Calculations on alpha-VIr (#65) (uniaxially strained by -2.4% along [010]) with SG4 yield a cell volume per atom of 13 Å^3/atom. Experiment gives unstrained VIr (Cmmm) a volume of 13.67 Å³/atom (diffraction).

Calculations on CuAu-ordered CuAlSe2 (#115) with sX-LDA yield a cell volume per atom of 21 Å^3/atom. In experiments on CuAlSe2 (I-42d), the volume is 21.54 Å³/atom (diffraction).

With PET-OMAD-S (machine-learned potential), we obtain for SrLu2Se4 (Fd-3m) a cell volume per atom of 30 Å^3/atom.

With r2SCAN, we obtain for Ca5B3O9F (Cm) (at 2 GPa) a cell volume per atom of 12 Å^3/atom. In the lab, Ca5B3O9F (Cm) at ambient pressure shows a volume of 12.59 Å³/atom (diffraction).

With HSE06, we obtain for Cs2 Pb1 S1 Se3 Zn2 (#8) a cell volume per atom of 31 Å^3/atom.

With PBEsol, we obtain for Cu2HfP2 (P-3m1) a cell volume per atom of 15 Å^3/atom.

With r2SCAN, we obtain for calcium gold phosphide (Ca2AuP) (#225) a cell volume per atom of 23 Å^3/atom.

Calculations on intermetallic TiW3 (#12) with HSE06 yield a cell volume per atom of 16 Å^3/atom.

Calculations on Cd4 S3 Te1 (#8) (uniaxially strained by -1.5% along [100]) with PBEsol yield a cell volume per atom of 27 Å^3/atom.

Calculations on KHClI (Pm) with PBEsol+D3(BJ) yield a cell volume per atom of 32 Å^3/atom.

With SOGGA, we obtain for palladium copper germanide (Pd3Cu2Ge) (#65) (uniaxially strained by -3% along [010]) a cell volume per atom of 13 Å^3/atom.

Calculations on molybdenum iron indium nitride (MoFe2InN) (#123) with r2SCAN yield a cell volume per atom of 13 Å^3/atom.

With r2SCAN, we obtain for FeSi-type OsSi (#198) a cell volume per atom of 14 Å^3/atom. In experiments on it, the volume is 13.22 Å³/atom (diffraction).

Calculations on intermetallic Sc3Pd (#71) with PET-OMat-S (machine-learned potential) yield a cell volume per atom of 21 Å^3/atom.

With HSE06+D3(BJ), we obtain for Hf1 Se2 Te2 V1 (#10) a cell volume per atom of 24 Å^3/atom.

With HSE06, we obtain for indium bismuth telluride (InBiTe2) (#12) a cell volume per atom of 38 Å^3/atom.

Calculations on ScRhPt2 (P4/mmm) (-1% uniaxial strain along [100]) with PET-OMat-S (machine-learned potential) yield a cell volume per atom of 16 Å^3/atom.

With OFR2, we obtain for Pb3 S3 Se2 Sn2 (#160) a cell volume per atom of 26 Å^3/atom.

With HSE06, we obtain for β-TeO3 a cell volume per atom of 12 Å^3/atom. In experiments on TeO3 (R-3c), the volume is 11.35 Å³/atom (diffraction).

With vdW-DF-C09, we obtain for magnesium lanthanum copper phosphide (MgLaCu2P2) (#164) a cell volume per atom of 17 Å^3/atom.

With r2SCAN, we obtain for hafnium zirconium titanium nitride (HfZrTi2N4) (#139) a cell volume per atom of 11 Å^3/atom.

Calculations on intermetallic MgSn5 (#187) with HSE06 yield a cell volume per atom of 26 Å^3/atom.

With PBEsol, we obtain for Ge3 Hf1 N8 Si2 (#12) a cell volume per atom of 10 Å^3/atom.

With PBEsol, we obtain for barium strontium oxide (Ba3SrO3) (#160) a cell volume per atom of 29 Å^3/atom.

With HSE06, we obtain for potassium rhodium selenide (KRhSe2) (#166) a cell volume per atom of 23 Å^3/atom.

Calculations on wurtzite MgTe (-1.5% (0001) biaxial strain) with PBEsol yield a cell volume per atom of 33 Å^3/atom. As measured, unstrained MgTe (P63mc) has a volume of 32.42 Å³/atom (diffraction).

Calculations on gamma-H4NI with SevenNet-l3i5+D3(BJ) (machine-learned potential) yield a cell volume per atom of 13 Å^3/atom.

Calculations on S2 Te1 (#166) (-1% (0001) biaxial strain) with PET-OMAD-S+D3(BJ) (machine-learned potential) (remark: doubtful: it relaxed to a cell whose proportions differ from the given one's by over 8%) yield a cell volume per atom of 22 Å^3/atom.

Calculations on Al1 Ga1 O2 S2 Zn1 (#5) (+2% (001) biaxial strain) with LDA yield a cell volume per atom of 16 Å^3/atom.

Calculations on HgCd3S3Se (R3m) with Stillinger-Weber (force field) yield a cell volume per atom of 26 Å^3/atom.

Calculations on scandium indium gallium nitride (Sc2InGaN4) (#38) with r2SCAN yield a cell volume per atom of 14 Å^3/atom.

With PBEsol, we obtain for indium aluminum phosphide (In3Al2P5) (#119) a cell volume per atom of 23 Å^3/atom.